When a Br dopant on a S site (Br_S) (site 2 of 2) in In₂S₂Se [Cc] (25% Br substitution) is calculated with GGA-PBE (remark: doubtful), the near-Fermi-level density of states (DOS, window half-width ≈ 0.4 eV) is 0.316 states/eV per atom.
When the barium tin titanium oxide Ba₂SnTiO₆ [Fm3̄m] is calculated with GGA-PBEsol, the unit-cell parameter a is 8.116 Å.
We ran rev-vdW-DF2 on the 2H-SiC(101̄0) surface [P6₃mc] (H-capped slab of thickness 5.3 Å) (remark: doubtful: it includes the strain energy of another functional's geometry) and found that its γ (relative to bulk and molecular H₂) is 0.195 J m-2.
We ran SCAN on the (110) surface of rock-salt SnSe [Fm-3m] (10.5 Å film) (remark: doubtful) and found that its workfunction is 4.2 eV. Experimentally, SnSe (Pnma) has a work function of 3.9 eV.
When a neutral O interstitial in TaMo3S8 [Pmm2] (24-atom cell, from the pure elements) is calculated with r2SCAN+rVV10, the defect formation enthalpy ΔHf is -0.1 eV.
When the monoclinic InGaO₃(001) surface [C2/m] (11.8 Å thick) is calculated with PBE+D3(BJ), the EA is 6.0 eV.
When SnCdSeTe [R3m] is calculated with PET-MAD-S 1.6 (machine-learned potential), the volume is 28 Å³ per atom.
We ran GGA-PBEsol on intermetallic TaW₃ [Cmmm] and found that its theoretical E_gap is 0.0 eV.
We ran DFT-LDA on the (010) surface of GeSi2N4 [P21/m] (5.9 Å film) and found that its ionization potential is 6.6 eV.
When the silver copper chloride AgCuCl₂ [P3m1] is calculated with GGA-PBE, the orientationally averaged effective hole mass (harmonic average) is 0.833 m_e, the G_VRH is 6.14 GPa, the Young's modulus (Voigt–Reuss–Hill average) is 17.42 GPa, the elastic stiffness constant C11 is 40.26 GPa and the elastic stiffness constant C12 is 28.57 GPa.
We ran optB88-vdW on a (101̄0) slab of hafnium tantalum carbide HfTaC₂ [R3̄m] (5.6 Å thick) and found that its theoretical E_gap is 0.0 eV.
When W [Im-3m] is calculated with r²SCAN, the volume is 16 Å³ per atom. Experimentally, it has a volume of 15.85 Å³/atom (298 K, diffraction).
We ran PW91 on a (112̄0) slab of tantalum vanadium carbide TaVC [P3m1] (4.5 Å thick) (remark: doubtful: it includes the strain energy of another functional's geometry) and found that its γ_surf is 3.2 J m-2.
We ran GFN1-xTB (tight binding) on the titanium platinum selenide TiPtSe₄ [P3̄m1] (remark: doubtful: it relaxed to a cell whose proportions differ from the given one's by over 8%) and found that its near-Fermi-level density of states (DOS, window half-width ≈ 0.4 eV) is 0.921 states/eV per atom, its elastic stiffness constant C11 is 72.47 GPa, its elastic stiffness constant C12 is 77.78 GPa, its elastic stiffness constant C13 is 49.16 GPa, its elastic stiffness constant C33 is 116.8 GPa and its elastic stiffness constant C44 is -92.10 GPa.
We ran r2SCAN+D3(BJ) on Hf2Sn2S3Te5 [Pm] and found that its volumetric mass density is 6.277 g/cm³, its ⟨dNN⟩ is 2.677 Å, its unit-cell parameter a is 6.920 Å, its b lattice parameter is 3.823 Å, its c-axis length is 13.29 Å and its ∠(a, c) of the conventional cell is 90.50 °.
When Ag substituting for Ge in rutile GeO2 [P42/mnm] (12.5% Ag) is calculated with GGA-PBE (remark: doubtful), the net spin magnetization integrated over the cell is 0.500 Bohr magnetons and the highest spin magnetic moment among all atomic sites is 0.171 Bohr magnetons.
We ran r²SCAN on HfSSe [P2₁/m] (remark: doubtful: it includes the strain energy of another functional's geometry) and found that its ΔEf is -1.7 eV per atom.
We ran DFT-LDA on the titanium tin oxide TiSnO₄ [I4̄m2] and found that its unit-cell parameter a is 3.815 Å and its c-axis length is 10.22 Å.
When a (112̄0) slab of palladium nickel silicide PdNiSi [P3m1] (5.9 Å thick) is calculated with r²SCAN (remark: doubtful: it includes the strain energy of another functional's geometry), the γ_surf is 1.5 J m-2.
When a Bi dopant on a Te site (Bi_Te) (site 1 of 2) in Mo₂SSeTe₂ [P3m1] (1/8 substitution) is calculated with PBE+D3(BJ), the energy of substitution is 1.1 eV.
When the molybdenum platinum silicide MoPt₂Si₃ [Pmc2₁] is calculated with GGA-PBEsol, the near-Fermi-level density of states (DOS, window half-width ≈ 0.4 eV) is 0.217 states/eV per atom.
When a freestanding sheet of GeBiSbTe₃Se is calculated with GGA-PBEsol, the EA is 4.4 eV.
We ran GGA-PBEsol on the BaMgC₂O₆(112̄0) surface [R3̄m] (5.0 Å thick) and found that its EA is 2.5 eV.
When a freestanding sheet of InSbSeTe₂ [R3m] (N = 3 layers) is calculated with PBE+D3(BJ), the cleavage energy is 0.5 J m-2.
When a Sn dopant on a Ti site (Sn_Ti) in titanium nitride TiN [I4/mmm] ((001)-oriented, in-plane biaxial strain of +2.25%, 1 of 16 sites doped) is calculated with PET-OMat-S (machine-learned potential), the energy of substitution is 6.2 eV.
When In₂AlNSb₂ [I4̄m2] is calculated with GGA-PBEsol, the near-Fermi-level density of states (DOS, window half-width ≈ 0.2 eV) is 0.317 states/eV per atom.
When intermetallic WMoCuAl₅ [P4/mmm] is calculated with GGA-PBE, the unit-cell parameter a is 3.774 Å and the c-axis length is 8.286 Å.
When the Cd₅S₃Se₂(010) surface [Cm] (6.4 Å thick) is calculated with GGA-PBE, the γ_surf is 0.3 J m-2.
When a neutral As monovacancy (V_As) (site 1 of 2) in Ga₅P₂As₃ [Cm] (30-atom host supercell) is calculated with DFT-LDA (remark: doubtful), the net spin magnetization integrated over the cell is 0.304 Bohr magnetons and the highest spin magnetic moment among all atomic sites is 0.042 Bohr magnetons.
We ran WC on Heusler Ru₂TiSn and found that its theoretical E_gap is 0.0 eV.
When a (110) slab of nickel oxide NiO₂ [I4/m] (20.0 Å thick) is calculated with DFT-LDA, the workfunction is 7.9 eV.
We ran PET-MAD-S 1.6 (machine-learned potential) on intermetallic PdAu [Pm3̄m] and found that its volume is 16 Å³ per atom.